Simulation summary

At the PET-OMAD-S (machine-learned potential) level, AsBiLu4Sb2 in R-3m (40% unlike-species pairs, R-3m ordering) (remark: doubtful: it relaxed to a cell whose proportions differ from the given one's by over 8%) shows an atomic volume of 26.6 Å³/atom.
According to GGA-PBEsol, OPSiV in Pmc2_1 (remark: not the ground state) has an atomic volume of 13.5 Å³/atom.
According to r2SCAN+D3(BJ), CSe2 in C2/c has an atomic volume of 29.5 Å³/atom.
At the r²SCAN level, GeS2 in P2_1/c shows an atomic volume of 24.5 Å³/atom. Experimentally, GeS2 (I-42d) has a volume of 22.88 Å³/atom (diffraction).
At the r²SCAN level, NbO2 in Pa-3 shows an atomic volume of 10.8 Å³/atom. Experimentally, NbO2 (I41/a) has a volume of 11.71 Å³/atom (diffraction).
At the GGA-PBEsol level, AlGeNO2 in Imma shows an atomic volume of 9.4 Å³/atom.
At the r²SCAN level, Cl6Cs2InLi in Fm-3m shows an atomic volume of 27.5 Å³/atom. In the lab, Cl6Cs2InLi (R-3m) shows a volume of 28.02 Å³/atom (diffraction).
According to HSE, Pd3Sn in Fm-3m has an atomic volume of 16.1 Å³/atom. In experiments on Pd3Sn (Pm-3m), the volume is 15.71 Å³/atom (diffraction).
According to GGA-PBEsol, C2GeSi in P3m1 has an atomic volume of 11.4 Å³/atom.
According to r²SCAN, MgS4V2 in Fd-3m (ferromagnetic alignment) has an atomic volume of 19.1 Å³/atom.
At the PET-OMAD-S (machine-learned potential) level, C6SiSn in Amm2 shows an atomic volume of 17.9 Å³/atom.
According to MACE-MPA-0 (machine-learned potential), Cu2La2O5 in Pbam ((001)-plane biaxial strain: +1.2%) has an atomic volume of 12.8 Å³/atom. Experimentally, unstrained Cu2La2O5 (Pbam) has a volume of 12.53 Å³/atom (diffraction).
At the GGA-PBEsol level, CdO2Sr2Te2Zn in P3m1 shows an atomic volume of 24.0 Å³/atom.
At the PET-MAD-S 1.6+D3(BJ) (machine-learned potential) level, H6MgSr2 in P-3m1 (uniaxially strained by +2% along [11-20]) shows an atomic volume of 12.0 Å³/atom.
According to SOGGA, Ag5F2O4P in Amm2 (uniaxially strained by -3% along [100]) has an atomic volume of 13.3 Å³/atom.
At the HSE level, HgSe2Zn in Cm (uniaxially strained by -1.5% along [11-20]) shows an atomic volume of 26.1 Å³/atom.